First-principles data

Crystal	Symmetry	System	Functional	Remark	Result	measured
CoTi	Pnma	-	rev-vdW-DF2	-	electronic DOS in a window of about ±0.2 eV centered on the Fermi energy 0.867 states/eV per atom	-
Sc2NaRbS4	P-6m2	-	PET-MAD-S 1.6+D3(BJ) (machine-learned potential)	-	formation enthalpy -2.11 eV atom⁻¹	-
Co13Rh3	Cmm2	-	PBEsol	-	formation enthalpy 0.03 eV atom⁻¹	-
MoV2O8	P1	ordered Cm structure	r2SCAN	-	mass per unit volume 3.798 g cm⁻³; average distance from each atom to its closest neighbor 1.711 Å	-
TeSe3O	P1	-	PBEsol	doubtful	harmonic mean of the directional hole effective masses 0.741 m0	-
C2H6P10S2	P-1	-	PBEsol+D3(BJ)	-	calculated band-gap energy 0.00 eV	-
InAu2Ti	P4/mmm	-	SevenNet-l3i5 (machine-learned potential)	doubtful: it relaxed to a cell whose proportions differ from the given one's by over 8%	lowest zone-center optical phonon frequency (negative if imaginary) 44.77 cm⁻¹	-
Cd2Zn2HgSTe4	P1	-	HSE06	-	calculated lowest direct bandgap 1.356 eV	-
Pt2MnSb	I4/mmm	-	PBEsol	-	single-crystal elastic constant C12 136.7 GPa; single-crystal elastic constant C13 154.5 GPa; single-crystal elastic constant C33 242.1 GPa; single-crystal elastic constant C44 29.21 GPa; maximum local spin moment 3.634 Bohr magnetons; magneto-crystalline anisotropy energy per atom (positive values indicate an easy axis) -0.312 meV atom⁻¹	-
Ga2O2ClBr	Pmm2	-	GW (G₀W₀@HSE06)	-	calculated lowest direct bandgap 5.692 eV	-
ScAl3O6	R-3	-	LAK	-	formation enthalpy -3.24 eV atom⁻¹	-
ZrSc4N5	I4/m	(100) in-plane biaxial strain of -0.5%	PBEsol	-	electronic DOS in a window of about ±0.2 eV centered on the Fermi energy 0.140 states/eV per atom; total energy per atom referenced to zero strain 0.936 meV atom⁻¹; mean biaxial stress (tension positive) -2.672 GPa	-
InNiPdMg	F-43m	-	r2SCAN	-	single-crystal elastic constant C44 72.65 GPa; ν (Hill average) 0.372	-
CuFe	P4/mmm	-	RPA@PBEsol	doubtful: it includes the strain energy of another functional's geometry	formation enthalpy 0.12 eV atom⁻¹	CuFe (alloy, Fm-3m): formation enthalpy 25.99 kJ/mol, or 0.1347 eV/atom (DSC heat of decomposition into Fe and Cu)
Zn2HgBeSe4	R3m	+3% strain along the [0001] axis, no transverse cell relaxation	r2SCAN	-	electron effective mass m* 0.10 m0	-
Al3Fe5	Cmmm	uniaxially strained by -1.5% along [001]	HSE06	-	calculated band-gap energy 0.00 eV	-